First-principles data

At the LDA level, Ga$_2$PAs (#46) shows a volume of 21 Å³/atom.
According to PBE, ScAu$_2$ intermetallic (#227) has a volume of 20 Å³/atom.
According to PBE, In$_2$B$_2$N$_3$As (#8) (at 5 GPa) has a volume of 12 Å³/atom.
At the r2SCAN level, hafnium niobium titanium oxide (HfNbTi$_2$O$_8$) (#47) shows a volume of 11 Å³/atom.
At the PBE level, InGaPSb (#156) shows a volume of 28 Å³/atom.
At the PET-OMAD-S (machine-learned potential) level, BAlSb$_2$ (#160) shows a volume of 23 Å³/atom.
According to LAK, cubic SrZrO3 (Pm-3m) (at 7.5 GPa) has a volume of 14 Å³/atom. Experimentally, SrZrO3 (Pnma) at ambient pressure has a volume of 13.79 Å³/atom (diffraction).
At the PBE+D3(BJ) level, In$_9$Al$_2$GaTe$_3$Se$_9$ (#157) (+2% biaxial strain in the (0001) plane) shows a volume of 31 Å³/atom.